Calculated properties

| Crystal | Symmetry | System | Functional | Remark | Result | measured |
|---|---|---|---|---|---|---|
| Sn₂NbSe₃Te₃ | P3m1 | - | r²SCAN+rVV10 | - | electronic DOS in a window of about ±0.2 eV centered on the Fermi energy 0.550 states/eV per atom | - |
| MnFeNi₆ | Pmm2 | - | LDA | - | electronic DOS in a window of about ±0.2 eV centered on the Fermi energy 1.111 states/eV per atom; spin polarisation of the electronic states near the Fermi level -25.47 %; largest atomic spin magnetic moment 2.780 Bohr magnetons | - |
| Mg₄PdZn | C2/m | +0.5% uniaxial strain along [010] | LDA | - | electronic DOS in a window of about ±0.2 eV centered on the Fermi energy 0.282 states/eV per atom | - |
| AuAgHg₂ | Fm3̄m | on the lattice of AuAgGa2 | PBE | - | electronic DOS in a window of about ±0.2 eV centered on the Fermi energy 0.283 states/eV per atom; elastic stiffness coefficient c11 145.2 GPa; elastic stiffness coefficient c12 148.8 GPa; elastic stiffness coefficient c44 48.64 GPa | - |
| Mn₂NiAg | P4/mmm | - | PBE | - | electronic DOS in a window of about ±0.2 eV centered on the Fermi energy 0.643 states/eV per atom; avg. Fermi velocity vF 3.608 10⁵ m/s; spin polarisation of the electronic states near the Fermi level -54.82 %; largest atomic spin magnetic moment 3.632 Bohr magnetons | - |
| WCr3N4 | P-6m2 | -2.4% biaxial strain in the (11-20) plane, other dimensions held | PBEsol | doubtful | electronic DOS in a window of about ±0.2 eV centered on the Fermi energy 0.622 states/eV per atom | - |
| HfTi₂N₂O | I4mm | - | PBE | - | electronic DOS in a window of about ±0.2 eV centered on the Fermi energy 0.469 states/eV per atom | - |
| LiCdB₂ | P6̄m2 | at 6 GPa | PBE+D3 | - | electronic DOS in a window of about ±0.2 eV centered on the Fermi energy 0.183 states/eV per atom; avg. Fermi velocity vF 9.807 10⁵ m/s | - |
| AlIn | P4/mmm | - | PBE | - | electronic DOS in a window of about ±0.2 eV centered on the Fermi energy 0.435 states/eV per atom; avg. Fermi velocity vF 14.46 10⁵ m/s | - |
| NbReS₄ | P6̄m2 | - | LDA | - | electronic DOS in a window of about ±0.2 eV centered on the Fermi energy 0.704 states/eV per atom; largest atomic spin magnetic moment 0.000 Bohr magnetons | - |
| Ti | Fm-3m | - | PBEsol | - | electronic DOS in a window of about ±0.2 eV centered on the Fermi energy 1.648 states/eV per atom; avg. Fermi velocity vF 3.567 10⁵ m/s; shear modulus (VRH average) 37.25 GPa; Hill-averaged Young's modulus 100.8 GPa; elastic stiffness coefficient c11 140.1 GPa; elastic stiffness coefficient c12 101.6 GPa | Ti (P63/mmc): shear modulus 45 GPa; Ti (hcp, P63/mmc): Young's modulus 116 GPa (293 K) |
| HfMoN₂ | P4/mmm | - | r2SCAN | - | electronic DOS in a window of about ±0.2 eV centered on the Fermi energy 0.584 states/eV per atom; avg. Fermi velocity vF 5.054 10⁵ m/s | - |
| AlNbAs₂Br₂ | P2/m | - | PBE+D3(BJ) | - | electronic DOS in a window of about ±0.2 eV centered on the Fermi energy 0.479 states/eV per atom | - |
| TaSe₂ | - | freestanding sheet | PBE | - | electronic DOS in a window of about ±0.2 eV centered on the Fermi energy 0.795 states/eV per atom | - |
| HfZrC2 | R-3m | +3% biaxial strain in the (0001) plane | PBEsol | - | electronic DOS in a window of about ±0.2 eV centered on the Fermi energy 0.151 states/eV per atom | - |
| FeCo₂CSn | P4/mmm | +1.12% shear strain between [001] and [110] | PBE | - | electronic DOS in a window of about ±0.2 eV centered on the Fermi energy 0.682 states/eV per atom; spin polarisation of the electronic states near the Fermi level 5.15 %; largest atomic spin magnetic moment 1.302 Bohr magnetons; energy relative to the unstrained structure 0.345 meV per atom; tangential stress 0.786 GPa | - |
| InGa | Aem2 | +1.2% uniaxial strain along [001] | LAK | - | electronic DOS in a window of about ±0.2 eV centered on the Fermi energy 0.192 states/eV per atom | - |
| Cr | Im3̄m | - | PBEsol | - | electronic DOS in a window of about ±0.2 eV centered on the Fermi energy 0.687 states/eV per atom; avg. Fermi velocity vF 5.354 10⁵ m/s; shear modulus (VRH average) 134.2 GPa; Hill-averaged Young's modulus 347.6 GPa; elastic stiffness coefficient c11 533.7 GPa; elastic stiffness coefficient c12 156.4 GPa | shear modulus 117 GPa (bcc), Young's modulus 280 GPa (bulk), C11 346 GPa (single crystal), C12 67.8 GPa (single crystal, 300 K) |
| ScTaSbP | P6̄m2 | -2.4% uniaxial strain along [1-100] | PBEsol | - | electronic DOS in a window of about ±0.2 eV centered on the Fermi energy 0.390 states/eV per atom; energy relative to the unstrained structure 3.723 meV per atom; applied uniaxial stress (σ > 0 for tension) -2.607 GPa | - |
| Au₄PO₄I | C2/m | - | PBEsol | - | electronic DOS in a window of about ±0.2 eV centered on the Fermi energy 0.489 states/eV per atom | - |
| GeCdSeTe | P6̄m2 | on the lattice of GeZnSeTe | LDA | - | electronic DOS in a window of about ±0.2 eV centered on the Fermi energy 0.582 states/eV per atom | - |
| RbAsTe₂ | P4/mbm | - | PBEsol | - | electronic DOS in a window of about ±0.2 eV centered on the Fermi energy 0.695 states/eV per atom | - |
| Au4InGe | P-6m2 | on the lattice of Li4InGe | PBE | - | electronic DOS in a window of about ±0.2 eV centered on the Fermi energy 0.343 states/eV per atom | - |
| W₄Cr₃ | C2/m | - | r2SCAN | - | electronic DOS in a window of about ±0.2 eV centered on the Fermi energy 0.575 states/eV per atom | - |
| Zr₂GaBi | Amm2 | +4.5% shear strain between [001] and [010] | PW91 | - | electronic DOS in a window of about ±0.2 eV centered on the Fermi energy 0.369 states/eV per atom; avg. Fermi velocity vF 3.550 10⁵ m/s | - |
| Ga₂NP | P3m1 | at 2.5 GPa | PBEsol | - | electronic DOS in a window of about ±0.2 eV centered on the Fermi energy 0.081 states/eV per atom | - |
| GaSb | P4/mmm | - | LDA (VWN) | - | electronic DOS in a window of about ±0.2 eV centered on the Fermi energy 0.470 states/eV per atom; avg. Fermi velocity vF 9.871 10⁵ m/s | - |
| L10 NiZn | - | +3% uniaxial strain along [100], other dimensions held | LDA | - | electronic DOS in a window of about ±0.2 eV centered on the Fermi energy 0.314 states/eV per atom | - |
| cubic VN | - | - | PBEsol | - | electronic DOS in a window of about ±0.2 eV centered on the Fermi energy 0.800 states/eV per atom; avg. Fermi velocity vF 4.526 10⁵ m/s; shear modulus (VRH average) 176.9 GPa; Hill-averaged Young's modulus 453.2 GPa; elastic stiffness coefficient c11 694.7 GPa; elastic stiffness coefficient c12 169.9 GPa | shear modulus 142 GPa (NaCl type), Young's modulus 357 GPa (NaCl type); VN (Fm-3m): C12 135 GPa (film, line-focus acoustic microscopy); VN (cubic, Fm-3m): C11 537 GPa (epitaxial single-crystal film on MgO(001), 2.6 um thick, SAW velocity directional variation) |
| TiSeTe | - | freestanding sheet | PBEsol | - | electronic DOS in a window of about ±0.2 eV centered on the Fermi energy 0.458 states/eV per atom | - |
| NbPF | Cmmm | -3.6% uniaxial strain along [010], other dimensions held | PBEsol | - | electronic DOS in a window of about ±0.2 eV centered on the Fermi energy 0.467 states/eV per atom; applied uniaxial stress (σ > 0 for tension) -16.16 GPa | - |
| SrBaRhO₄ | I4mm | +2.4% biaxial strain in the (001) plane | revPBE | doubtful | electronic DOS in a window of about ±0.2 eV centered on the Fermi energy 0.658 states/eV per atom; spin polarisation of the electronic states near the Fermi level -37.27 %; largest atomic spin magnetic moment 0.490 Bohr magnetons | - |